First-principles data

Calculations on antiperovskite Ca3SnO (Pm-3m) with r²SCAN yield a volume of 22.4 Å³/atom. As measured, it has a volume of 22.59 Å³/atom (diffraction).
Calculations on Hf4AlP (P4/mcc, No. 124) with r²SCAN yield a volume of 18.8 Å³/atom.
Calculations on AgGa3As2Se2 (P-4m2, No. 115) with HSE yield a volume of 24.1 Å³/atom.
With r2SCAN+rVV10, we obtain for InAlN2 (Pna2_1, No. 33) a volume of 12.7 Å³/atom.
With r2SCAN+U+rVV10, we obtain for Sr3CoSb2O9 (C2/m) a volume of 12.7 Å³/atom.
Calculations on CaGe2O3 (Pnma) with HSE06+D3 yield a volume of 15.5 Å³/atom.
With r²SCAN, we obtain for Hf4TiN4 (I4/m, No. 87) a volume of 12.4 Å³/atom.
Calculations on Zr4Zn2N (Fd-3m) with r²SCAN yield a volume of 17.2 Å³/atom.
With r2SCAN+rVV10, we obtain for CdC6O2N10H8 (Fdd2, No. 43) a volume of 10.6 Å³/atom. Measurements on it find a volume of 11.56 Å³/atom (293 K, diffraction).
With r²SCAN, we obtain for Co2ZnSi (Fm-3m, No. 225) a volume of 10.8 Å³/atom.
With rev-vdW-DF2, we obtain for Y2N (R-3m, No. 166) a volume of 20.6 Å³/atom.
Calculations on CaCo2Mn2O8 (Imm2, No. 44) with r2SCAN+U yield a volume of 11.1 Å³/atom.
With r²SCAN, we obtain for C15 SrPt2 a volume of 19.9 Å³/atom.
Calculations on In2PbTe (I-42d) with HSE06+D3 yield a volume of 36.1 Å³/atom.
With r2SCAN+D4, we obtain for PtTe (R-3m, No. 166) a volume of 23.0 Å³/atom. In the lab, it shows a volume of 22.65 Å³/atom (diffraction).
Calculations on Rb2AgTaS4 (Fddd, No. 70) with r2SCAN+rVV10 yield a volume of 29.0 Å³/atom. Measurements on Rb2AgTaS4 (Fddd) find a volume of 29.64 Å³/atom (diffraction).
Calculations on In4S (I4/m, No. 87) with r2SCAN+rVV10 yield a volume of 24.2 Å³/atom.
Calculations on Li5Ni2O2F5 (I4/mmm, No. 139) with r2SCAN+U yield a volume of 8.5 Å³/atom.
Calculations on CaCdSeS (P3m1) with r2SCAN+rVV10 yield a volume of 27.9 Å³/atom.
With r²SCAN, we obtain for ScPtAl (Pnma, No. 62) a volume of 17.5 Å³/atom.
With r²SCAN, we obtain for Y2CdGe2 (P4/mbm, No. 127) a volume of 22.4 Å³/atom.
With r2SCAN+rVV10, we obtain for BiIn4Se3 (I4/mmm, No. 139) a volume of 26.1 Å³/atom.
Calculations on CuAl3P2Se2 (P-4m2, No. 115) with r²SCAN yield a volume of 21.0 Å³/atom.
Calculations on Ca2SnO4 (Pbam) with r2SCAN+rVV10 yield a volume of 12.9 Å³/atom. Experimentally, it has a volume of 13.02 Å³/atom (diffraction).